We ran PBEsol on TlGa3Te4S4 [P1, triclinic] and found that its hole mass (harmonic mean over directions) is 0.698 m_e.
We ran MACE-MPA-0+D3(BJ) (machine-learned potential) on SrCa2TeO6 [R-3, rhombohedral] and found that its formation energy is -2.60 eV/atom.
We ran vdW-DF2 on MgZn4Te5 [I-4m2, tetragonal] (remark: without LO-TO splitting) and found that its highest zone-center phonon is 267 cm-1.
When Cs3PS3 [R3m, rhombohedral] (ε_[1-100] = -1.5%, uniaxial) is calculated with MACE-MPA-0 (machine-learned potential), the energy relative to the unstrained cell is 0.295 meV/atom and the uniaxial stress, positive in tension is -0.186 GPa.
When fcc Ir [Fm-3m] is calculated with MGGAC, the density of states within about 0.2 eV of the Fermi level is 0.891 states/eV per atom, the mean Fermi velocity is 7.976 10⁵ m/s, the Drude plasma energy (mean over directions) is 10.57 eV and the resistivity times mean free path, ρλ (mean over directions) is 3.810 10⁻¹⁶ Ω m². In experiments on Ir (Fm-3m), the product of resistivity and mean free path is 3.8 10⁻¹⁶ Ω m² (film, 295 K, by Fuchs' model, Fuchs-Sondheimer fit of resistivity against thickness).
When IrGe [P2_13, cubic] is calculated with HSE06, the volume is 14.3 Å³/atom. In experiments on IrGe (Pnma), the volume is 15.37 Å³/atom (diffraction).
We ran QSGW on CdI2-type HfS2 (+1.5% biaxial strain parallel to (0001), zero out-of-plane strain) and found that its calculated band gap is 2.40 eV. Measurements on unstrained HfS2 (P-3m1) find a band gap of 1.96 eV (indirect).
When Al3BAs4 [R3m] is calculated with TASK, the calculated smallest direct gap is 0.969 eV.
When AlPS4 [I-4] (-2% biaxial strain in the (001) plane) is calculated with M11, the calculated smallest direct gap is 8.510 eV.
We ran MACE-MPA-0 (machine-learned potential) on PtPbSbO6 [P312, trigonal] and found that its formation energy is -1.21 eV/atom.
We ran optPBE-vdW on Sr3PN [Cm] (remark: doubtful: the cell and its end members may not have kept one structure) and found that its energy of mixing from Sr3N2 and Sr3P2 in the C2/m structure is 88.42 meV/atom.
We ran PBEsol on Cu2InAlTeSe3 [P1, triclinic] and found that its formation energy is -0.43 eV/atom.
We ran TM on CdGaAlSTeSe2 [P1, triclinic] and found that its energy of mixing from CdGaAlSSe3 and CdGaAlSTe3 in the P1 structure is 8.684 meV/atom.
When GaAlNP [P3m1, trigonal] (under uniaxial strain of -2.25% in the [11-20] direction, other dimensions fixed) is calculated with r2SCAN, the energy relative to the unstrained cell is 4.994 meV/atom and the uniaxial stress, positive in tension is -4.900 GPa.
We ran PBEsol on Pb3SeO4I2 [Amm2, orthorhombic] and found that its bulk modulus is 46 GPa.
We ran HSE06 on Ti2CuAl [Amm2] and found that its volume is 15.5 Å³/atom.